| Crystal | Space group | Method | Computed band gap [eV] | lab value |
|---|---|---|---|---|
| Be8RuGe7P16 | P-4 | r2SCANh | 1.10 | - |
| Sn7InZn8Cu16Te7Se24Cl | Cm | HSEsol | 0.65 | - |
| ZnNi2Ge | Fm-3m | HSE06 | 0.00 | - |
| Cd2ZnSe3 | Cc | HSE06 | 1.72 | Cd2ZnSe3 (alloy, P63mc): band gap 1.99 eV (295 K, photoluminescence) |
| KB2C4N | P1 | r2SCAN+rVV10 | 0.73 | - |
| SnHfO4 | Pmmm | DD-r2SCANH with spin-orbit coupling | 4.35 | - |
| AlRbTe2 | C2/c | HSE06 | 2.66 | - |
| Sn3NiBa2 | P-62m | HSE06 | 0.00 | - |